formula & symmetry & case & measured & theory & remark & result \\
\hline
PbZnAg$_{4}$Li$_{2}$ & R$\bar{3}$m & - & - & PET-OMat-S (machine-learned potential) & - & mean atomic volume 18.0 Å3/atom \\
Ti$_{2}$PbCaO$_{6}$ & P4mm & - & - & GLLB-SC & - & m$_{e}$* 1.15 m₀ \\
reidite (ZrSiO4) & I41/a & - & volume = 9.81 Å³/atom (diffraction) & rigid-ion Morse (force field) & - & mean atomic volume 9.9 Å3/atom \\
Fe$_{3}$Mn & P4/mmm & - & - & DFT-PBE & - & ΔE$_{f}$ 0.05 eV per atom \\
Nb2CO & R-3m & -1% uniaxial strain along [1-100] & - & DFT-PBEsol & - & near-Fermi-level density of states (DOS, window half-width ≈ 0.2 eV) 0.296 states/eV per atom; ⟨v$_{F}$⟩ 7.198 10⁵ m/s; E$_{strain}$ 1.115 meV atom⁻¹; applied uniaxial stress (σ > 0 for tension) -3.112 GPa \\
β-Ag$_{2}$Te & - & (001) in-plane biaxial strain of +4.5% & - & DFT-PBE & - & E$_{strain}$ 16.57 meV atom⁻¹; direction-averaged in-plane stress σ$_{ip}$ (positive for tension) 2.009 GPa \\
GaYN$_{2}$ & P3m1 & (0001) in-plane biaxial strain of -1.2% & - & DFT (r2SCAN) & doubtful: it includes the strain energy of another functional's geometry & E$_{strain}$ 3.558 meV atom⁻¹ \\
Cu$_{2}$Pt & Fm$\bar{3}$m & - & - & WC & - & mean atomic volume 15.6 Å3/atom \\
CoPdGe2 & P21 & -1% biaxial strain in the (001) plane & - & DFT-PBEsol & - & near-Fermi-level density of states (DOS, window half-width ≈ 0.2 eV) 0.500 states/eV per atom; E$_{strain}$ 0.807 meV atom⁻¹; direction-averaged in-plane stress σ$_{ip}$ (positive for tension) -0.856 GPa \\
MnCrP & P4/nmm & - & - & PET-OMat-S (machine-learned potential) & - & isotropic shear modulus μ (Hill approximation) 75.47 GPa; isotropic Young's modulus in the Voigt–Reuss–Hill (VRH) scheme 192.1 GPa; elastic stiffness c11 197.4 GPa; elastic stiffness c12 156.9 GPa; elastic stiffness c13 69.72 GPa; elastic stiffness c33 279.9 GPa \\
CdCu2O3 & P3m1 & - & - & SevenNet-l3i5 (machine-learned potential) & - & mean atomic volume 13.4 Å3/atom \\
rutile-type SiO$_{2}$ & - & - & - & DFT-PBEsol & doubtful & relative energy E$_{rel}$ (reference: Ima2 structure) 38.49 meV atom⁻¹ \\
MgZnO2 & Pmmn & - & - & DFT-PBE & - & a 3.039 angstrom; cell parameter along the b axis 4.291 angstrom; unit cell dimension c 12.15 angstrom; density 5.103 g cm⁻³; average nearest-neighbor distance 2.132 angstrom; shortest Zn nearest-neighbor distance 2.145 angstrom \\
Ca$_{4}$CSI$_{2}$ & C2/m & - & - & HSE06@PBE & - & calculated minimum direct band gap 1.789 eV \\
BiSbSeTe2 & P1 & - & - & HSE06@PBE & - & calculated minimum direct band gap 0.463 eV \\
Co$_{7}$Mo$_{3}$Ti$_{3}$ & R3m & - & - & DFT-PBEsol & - & mean atomic volume 12.2 Å3/atom \\
demicheleite-(Br) (BiSBr) & Pnma & uniaxially strained by -2.4% along [001] & - & PBE+D3(BJ) & - & directional harmonic mean hole mass ⟨1/m$_{h}$*⟩⁻¹ 0.851 m₀; E$_{strain}$ 1.218 meV atom⁻¹; applied uniaxial stress (σ > 0 for tension) -0.577 GPa \\
Sn$_{2}$Ag & P6/mmm & pressurized to 2 GPa & - & AM05 & - & near-Fermi-level density of states (DOS, window half-width ≈ 0.2 eV) 0.422 states/eV per atom \\
LaAgV2O6 & P4/mmm & at 4 GPa & - & DFT-PBE & - & volume change -1.991 % \\
Fe & Im$\bar{3}$m & - & volume = 11.78 Å³/atom (298 K, diffraction) & DFT (LDA) & - & mean atomic volume 10.4 Å3/atom \\
NiCu$_{3}$ & I4/mmm & uniaxially strained by +2% along [100] & - & DFT (r2SCAN) & - & mean atomic volume 11.2 Å3/atom \\
V$_{2}$Cu$_{3}$Sb$_{4}$ & P6$_{3}$/mmc & uniaxially strained by -2.25% along [1$\bar{1}$00] & - & DFT (r2SCAN) & - & mean atomic volume 18.2 Å3/atom \\
rutile SnO$_{2}$ & P4$_{2}$/mnm & - & volume = 11.92 Å³/atom (diffraction) & PET-OMAD-S (machine-learned potential) & - & mean atomic volume 12.2 Å3/atom \\
Al$_{4}$MoTi & F222 & - & - & MACE-MPA-0 (machine-learned potential) & - & mean atomic volume 15.8 Å3/atom \\